Simulation summary

HSE06 predicts that tetragonal nickel tantalate [P4$_2$/mnm] has a largest spin moment on one atom of 1.735 μB and a median energy of the optical transitions of 9.495 eV. Measurements on it find an ordered moment of 1.6 μB (for Ni, 1.5 K, neutron powder diffraction).

HISS gives cubic HfFeCd$_4$ [F$\bar{4}$3m] (remark: not the ground state) a largest spin moment on one atom of 3.259 μB.

r2SCAN predicts that tetragonal GdBi$_2$O$_4$Cl [P4/mmm] has a largest spin moment on one atom of 6.888 μB.

r2SCAN predicts that trigonal NbVI$_6$ [P$\bar{3}$1m] (+1.5% axial strain in the [11$\bar{2}$0] direction) has a largest spin moment on one atom of 2.457 μB.

PBEsol predicts that wolframite-type nickel molybdate (ferromagnetic alignment) has a largest spin moment on one atom of 1.457 μB. Measurements on NiMoO4 (C2/m) find an ordered moment of 1.62 μB (for Ni, 1.5 K, neutron powder diffraction).

HSEsol gives orthorhombic Mn$_4$C$_3$O [Cmmm] a largest spin moment on one atom of 3.470 μB.

r2SCAN predicts that orthorhombic CsRbNiCl$_5$ [Imm2] has a largest spin moment on one atom of 0.837 μB.

r²SCAN+rVV10 gives cubic nickel orthosilicate [Fd$\bar{3}$m] (+1% (001) biaxial strain) a largest spin moment on one atom of 1.666 μB. In experiments on unstrained Ni2SiO4 (Pnma), the ordered moment is 2.03 μB (for Ni, 2 K, neutron powder diffraction).

B3LYP predicts that rhombohedral Ba2LaRuO6 [R-3, #148] has a largest spin moment on one atom of 2.133 μB. Experimentally, Ba2LaRuO6 (P-1) has an ordered moment of 1.96 μB (powder, for Ru, neutron diffraction).

rVV10 predicts that V3Ru2Fe2 [C2/m] (spins parallel) has a largest spin moment on one atom of 1.859 μB.

optPBE-vdW predicts that orthorhombic CsRbNiI$_5$ [Imm2] has a largest spin moment on one atom of 0.640 μB.

r2SCAN predicts that La2NiGaO6 [C2/m] (spins ferromagnetic) has a largest spin moment on one atom of 0.912 μB.

HSE06+D3(BJ) predicts that trigonal VSn$_3$Se$_8$ [P$\bar{3}$m1] (-0.75% (0001) biaxial strain) has a largest spin moment on one atom of 1.447 μB.

r²SCAN0 predicts that RbErS2 [R-3m] has a largest spin moment on one atom of 2.956 μB.

HSE06 gives tetragonal SmSF [P4/nmm] (under 4 GPa) a largest spin moment on one atom of 4.919 μB.

M06-SX predicts that trigonal Ba$_3$Fe$_2$PbO$_9$ [P$\bar{3}$m1] (remark: not the ground state) has a largest spin moment on one atom of 3.896 μB.

PBEsol gives rhombohedral double perovskite La$_2$MnNiO$_6$ a largest spin moment on one atom of 2.859 μB. When La2MnNiO6 (double perovskite) is measured, the ordered moment is 3 μB (ceramic, for Mn, neutron diffraction).

PBEsol predicts that CuC4N6 [P42/mnm] has a largest spin moment on one atom of 0.637 μB. Measurements on CuC4N6 (Pnnm) find an ordered moment of 1.05 μB (powder, for Cu).

r2SCAN predicts that FePd3 [Pmmn] (spins up-up-down-down) has a largest spin moment on one atom of 3.527 μB and an energy relative to the parallel start of 121.9 meV per Fe atom. Experimentally, FePd3 (Cu3Au type, Pm-3m) has an ordered moment of 2.7 μB (for Fe).

HSEsol gives orthorhombic Mn$_2$Co$_3$NiAu$_2$N [Fmm2] (-2.25% (001) biaxial strain, out-of-plane dimension fixed) a largest spin moment on one atom of 3.550 μB.

r²SCAN-L gives orthorhombic CoAl$_2$SO$_8$ [Cmmm] (-1.6% (001) biaxial strain) a largest spin moment on one atom of 0.668 μB.

HSE06+D3(BJ) predicts that Ti3VS3Se5 [P3m1] (+3% uniaxial strain along [1-100], other dimensions held) has a largest spin moment on one atom of 1.288 μB.

r²SCAN+rVV10 gives monoclinic MnS$_6$F$_2$ [C2/m] a largest spin moment on one atom of 4.555 μB.

HSE12s predicts that trigonal Tl$_2$CuNiCl$_6$ [P$\bar{3}$m1] has a largest spin moment on one atom of 1.720 μB.